Calculated properties

Formula	Space group	System	Method	Remark	Result	experiment
L1₁-ordered CuPt	-	-	r2SCAN	-	resistivity times mean free path, ρλ (in the basal plane) 6.559 10⁻¹⁶ Ω m²; resistivity times mean free path, ρλ (along c) 15.27 10⁻¹⁶ Ω m²	-
L12 SnPd3	-	-	r2SCAN	doubtful: it includes the strain energy of another functional's geometry	energy of formation -0.5 eV per atom	-
ε-zirconium dihydride	I4/mmm	-2.4% uniaxial strain along [100]	PBEsol	-	density of states within about 0.2 eV of the Fermi level 0.235 states/eV per atom; mean Fermi velocity 3.961 10⁵ m/s; Drude plasma energy (mean over directions) 3.652 eV; resistivity times mean free path, ρλ (mean over directions) 18.30 10⁻¹⁶ Ω m²; energy relative to the unstrained cell 2.558 meV/atom; uniaxial stress, positive in tension -3.318 GPa	-
Ta2VN3	P-62m	-	PBEsol	-	density of states within about 0.2 eV of the Fermi level 0.203 states/eV per atom; shear modulus (Hill average) 186.8 GPa; Young's modulus (Hill average) 470.8 GPa; elastic constant C11 547.1 GPa; elastic constant C12 233.6 GPa; elastic constant C13 173.1 GPa	-
boron subphosphide	R-3m	+1.2% biaxial strain in the (0001) plane	WC	-	hole mass (harmonic mean over directions) 0.706 m_e; energy relative to the unstrained cell 4.079 meV/atom; mean in-plane stress, positive in tension 6.184 GPa	-
zinc-blende gallium phosphide	-	-	PBEsol	-	Poisson's ratio (Hill average) 0.239; longitudinal speed of sound in a polycrystal 6.125 km/s; transverse speed of sound in a polycrystal 3.586 km/s; elastic Debye temperature 435.5 K	Poisson's ratio 0.31 (single crystal), longitudinal speed of sound 6.32 km/s (298 K), transverse speed of sound 3.75 km/s, Debye temperature 460 K (zincblende, 300 K)
MoCoAgCu	F-43m	-	r2SCAN	-	net moment 0.3 μB per atom	-
TiAl2	Immm	-	PBEsol	-	density of states within about 0.2 eV of the Fermi level 0.958 states/eV per atom; mean Fermi velocity 3.218 10⁵ m/s	-
hexagonal niobium diboride	-	-	PBEsol	-	elastic constant C13 197.0 GPa; elastic constant C33 464.1 GPa; elastic constant C44 235.4 GPa; Poisson's ratio (Hill average) 0.210; longitudinal speed of sound in a polycrystal 9.225 km/s; transverse speed of sound in a polycrystal 5.586 km/s	-
TiAgCuW	P4mm	-	r2SCAN	-	volume 15 Å³ per atom	-
CuAu-ordered Ga0.5Al0.5As	P-4m2	+0.8% uniaxial strain along [001]	r2SCAN	-	volume 23 Å³ per atom	-
HgCd2SeTe2	I-4m2	-	PET-OMAD-S (machine-learned potential)	-	bulk modulus 43 GPa	-
ordered AlP0.5Sb0.5	P3m1	at 2 GPa	r2SCAN+D4	-	volume 24 Å³ per atom	-
4H-zinc sulfide	-	started as P63mc	PBEsol	without LO-TO splitting	top optical phonon 338 cm⁻¹	ZnS (F-43m): highest zone-centre phonon 278 cm⁻¹ (at 16 K, by Raman scattering)
ordered Cd0.5Hg0.5Te	P3m1	-	B3PW91	-	computed smallest direct gap 0.804 eV	-
zinc-blende aluminum nitride	-	-	PBE	-	shear modulus (Hill average) 120.6 GPa; Young's modulus (Hill average) 299.8 GPa; elastic constant C11 283.0 GPa; elastic constant C12 149.8 GPa; elastic constant C44 179.4 GPa; highest zone-centre vibration of the computed cell 696.3 cm⁻¹	AlN (P63mc): shear modulus 127 GPa (ceramic, hot pressed, 1% porosity), Young's modulus 320 GPa (295 K, ultrasonic pulse-echo overlap)
TiSi3C4	P3m1	-	PET-OMAD-S (machine-learned potential)	-	elastic constant C44 61.45 GPa; Poisson's ratio (Hill average) 0.271; longitudinal speed of sound in a polycrystal 9.917 km/s; transverse speed of sound in a polycrystal 5.557 km/s; elastic Debye temperature 828.2 K	-
sphalerite zinc selenide	-	+2% biaxial strain in the (111) plane, other dimensions held	PBE	-	energy relative to the unstrained cell 7.954 meV/atom; mean in-plane stress, positive in tension 2.550 GPa	-
ordered In0.5Al0.5Sb	R3m	-	PBEsol	-	computed band gap 0.4 eV	-
nordenskiöldine (CaB2SnO6)	-	-	HSE06@PBE	-	computed band gap 5.8 eV	-
wurtzite cadmium selenide	-	-	PET-OMat-S (machine-learned potential)	-	mean lattice thermal conductivity at 300 K 8.495 W/(m K); lattice thermal conductivity across the c axis at 300 K 8.024 W/(m K); lattice thermal conductivity along the c axis at 300 K 9.437 W/(m K); mean lattice thermal conductivity at 300 K with a single isotope of each element 8.677 W/(m K)	thermal conductivity 0.063 W/(cm K) (300 K), thermal conductivity 6.2 W/(m K) (hexagonal, point group 6mm, single crystal, in the basal plane, 293 K), thermal conductivity 6.9 W/(m K) (hexagonal, single crystal, along c, undoped)
AgNa3Br4	Pm-3m	-	PBE	-	bulk modulus 24 GPa	-
Ru2VTi	Fm-3m	-	r2SCAN	-	density 8.994 g/cm³; mean distance to the nearest neighbour 2.623 Å; lattice constant a 6.057 Å; mean distance from V to its 8 nearest neighbours 2.623 Å; mean distance from Ti to its 8 nearest neighbours 2.623 Å	-
potassium bromate	R3m	-	HSE06@PBE	-	computed band gap 4.9 eV	-